Lu2NiGa8 (P4/mmm, no. 123) / GGA-PBE / lattice constant a 4.230 Å / lattice constant c 10.94 Å
Ag5SbS4 (Cmc21, no. 36), +2% biaxial strain in the (010) plane / GGA-PBEsol / lattice constant a 7.843 Å / lattice constant b 11.85 Å / lattice constant c 8.732 Å / density 6.459 g/cm³ / mean distance to the nearest neighbour 2.479 Å / shortest distance from S to its first shell of neighbours 2.461 Å [measured: Ag5SbS4 (Cmc21): a = 7.833, b = 12.458, c = 8.527 Å (single crystal, 293 K, single-crystal X-ray diffraction, on the paper's own axes); unstrained Ag5SbS4 (stephanite, Cmc21): density = 6.25 g/cm³ (specific gravity of mineral)]
Fe3Co2Pt (P4/mmm, no. 123) / GGA-PBEsol / lattice constant a 3.768 Å / lattice constant c 9.967 Å / density 11.28 g/cm³ / mean distance to the nearest neighbour 2.482 Å / shortest distance from Co to its first shell of neighbours 2.414 Å / longest distance from Co to its first shell of neighbours 2.665 Å
ScCuOTe (Pmm2, no. 25), +1% biaxial strain in the (001) plane / GGA-PBEsol / lattice constant a 3.896 Å / lattice constant b 4.111 Å / lattice constant c 4.467 Å / density 5.852 g/cm³ / mean distance to the nearest neighbour 2.194 Å / shortest distance from Te to its first shell of neighbours 2.539 Å
WTe2, sheet, +2% uniaxial strain in its plane, at right angles to a shortest lattice vector / GGA-PBE / lattice constant a 3.464 Å / lattice constant b 6.438 Å / mean distance to the nearest neighbour 2.755 Å / height between the outermost atoms 4.164 Å / shortest distance from Te to its first shell of neighbours 2.711 Å / longest distance from Te to its first shell of neighbours 2.869 Å
BiSbTe3 (R3m, no. 160), at 4.5 GPa / PBE+D3(BJ) / lattice constant a 4.211 Å / lattice constant c 29.08 Å / density 7.961 g/cm³ / mean distance to the nearest neighbour 3.010 Å / shortest distance from Bi to its first shell of neighbours 3.020 Å / longest distance from Bi to its first shell of neighbours 3.154 Å
Ta2O5 (Pmm2), +1.5% uniaxial strain along [010] / GGA-PBEsol / lattice constant a 3.836 Å / lattice constant b 7.419 Å / lattice constant c 6.150 Å / density 8.385 g/cm³ / mean distance to the nearest neighbour 1.936 Å / shortest distance from O to its first shell of neighbours 1.919 Å [measured: unstrained Ta2O5 (phase not stated): density = 8.24 g/cm³]
wurtzite lithium chloride / GGA-PBE / lattice constant a 3.922 Å / lattice constant c 6.278 Å / density 1.683 g/cm³ / mean distance to the nearest neighbour 2.385 Å / shortest distance from Cl to its first shell of neighbours 2.385 Å / longest distance from Cl to its first shell of neighbours 2.391 Å [measured: LiCl (P63mc): a = 3.852, c = 6.118 Å (film, 223 K, powder X-ray diffraction); LiCl (rock salt, Fm-3m): density = 2.068 g/cm³ (295 K, X-ray density)]